Calculated properties

According to r2SCAN+U, Bi2NiFeO6 (bismuth nickel iron oxide) [R3] has a density of 8.44 g cm⁻³ and a signed distance to the hull of all other phases (positive above) of 51 meV/atom.

At the r2SCAN+rVV10 level, MgMn2As2 [P-3m1] shows a net magnetic moment μ of 0.00 μB per atom.

At the r2SCAN meta-GGA level, RuOsSi2 (ruthenium osmium silicide) [Fm-3m] shows an average volume per atom of 12.5 Å3/atom.

At the DD-r2SCANH with spin-orbit coupling level, zinc tetraphosphide [P41212] shows a calculated bandgap energy of 1.50 eV.

Experimentally, HoScO3 (Pnma) has a static permittivity of 32 (film, along b, microwave microscopy). According to r2SCAN meta-GGA, HoScO3 [Pnma] has a static dielectric constant ε0 of 25.7.

According to r2SCAN+rVV10, YZrNbN3 (yttrium zirconium niobium nitride) [P3m1] has a width of the transparency window above the lowest plasmon of 0.00 eV, an energy width of the hyperbolic regime of 0.43 eV, a CIELAB chroma C*ab of 12, a CIELAB lightness of 86, an a* of -1 and a b* of 12.

At the r2SCAN meta-GGA level, YSn2TaO6 (yttrium tin tantalum oxide) [Fm-3m] shows a largest principal effective mass of holes of 0.49 m_0, an energy separation to the next band at the valence band maximum of 0.40 eV, a closest approach in energy of the next band to the lowest conduction band in the vicinity of the CBM of 1.61 eV and a minimum VB1–VB2 splitting over states near the VBM of 0.30 eV.

According to HSE06 hybrid DFT, LiB3 (lithium boride) [I4/mcm] has a calculated bandgap energy of 1.43 eV.

At the r2SCAN+D4 level, SiAsCl2 [C2/m] shows a ΔHf of -0.92 eV atom⁻¹.

According to r2SCAN meta-GGA, the La-Pt-Sn compound LaPtSn [P-62m] has a density of 10.48 g cm⁻³, a signed distance to the hull of all other phases (positive above) of -69 meV/atom, a cohesive energy of the solid of 5.45 eV atom⁻¹ and a DOS at the Fermi level of 0.27 per eV per atom.

According to r2SCAN+rVV10, potassium sulphite [P-3m1] has a density of 2.53 g cm⁻³, a signed distance to the hull of all other phases (positive above) of 89 meV/atom and a cohesive energy of the solid of 4.15 eV atom⁻¹.

At the r2SCAN meta-GGA level, Ca2WH7 (calcium tungsten hydride) [C2/m] shows a net magnetic moment μ of 0.10 μB per atom.